DFT results

- Ba3Zn2As4 (C2/m): r²SCAN+rVV10 formation energy -1.06 eV/atom
- MgTiN2 (R-3m): r²SCAN+rVV10 formation energy -1.63 eV/atom
- Mg2HgZnS4 (I-42m): r²SCAN+rVV10 formation energy -1.11 eV/atom
- yavapaiite-type BaGe(PO4)2 (C2/m): r²SCAN+U formation energy -2.66 eV/atom
- V6GeC3 (P21/m): r2SCAN meta-GGA formation energy -0.50 eV/atom
- La3BiSe2 (P-3m1): r2SCAN meta-GGA formation energy -1.92 eV/atom
- BeZnGe2As4 (I-4): r²SCANh formation energy -0.24 eV/atom
- Y4In2O (P21/m): r2SCAN meta-GGA formation energy -1.30 eV/atom
- HfZr2Ni (Cmcm): r2SCAN meta-GGA formation energy -0.23 eV/atom
- HfZr2C2 (Fddd): r2SCAN meta-GGA formation energy -0.90 eV/atom
- Bi4Te5S (R-3m): HSE06+D3 formation energy -0.29 eV/atom
- YNi2Ge2 (I4/mmm): r2SCAN meta-GGA formation energy -0.72 eV/atom
- Li3AuTl2 (Cm), no spin: r2SCAN meta-GGA formation energy -0.30 eV/atom
- Sn5SbTe4 (I4/mmm): r2SCAN meta-GGA formation energy -0.19 eV/atom
- Ge2Te3 (P-31m): optB86b-vdW formation energy -0.03 eV/atom
- Sr2CuN2 (I4/mmm): r2SCAN meta-GGA formation energy -0.57 eV/atom
- β-GeS2 (P21/c): r²SCAN+rVV10 formation energy -0.39 eV/atom; vs experiment: formation enthalpy = -125 kJ/mol (at 298 K, by fluorine bomb calorimetry)
- Sm2Bi2Ti3O12 (I4/mmm): r2SCAN meta-GGA formation energy -2.95 eV/atom
- BaCuSn2 (Cmcm): r²SCAN+rVV10 formation energy -0.53 eV/atom
- Sc3Rh4Hg (R-3m): r2SCAN meta-GGA formation energy -0.87 eV/atom
- SrV2O6 (Pnma): r²SCAN+U formation energy -2.69 eV/atom
- Zr2PdSb3 (P-4m2): r2SCAN meta-GGA formation energy -0.67 eV/atom
- Ac4AsTe3 (Cmmm): r²SCAN+rVV10 formation energy -1.81 eV/atom
- Ba4Sb2O (I4mm): r²SCAN+rVV10 formation energy -1.81 eV/atom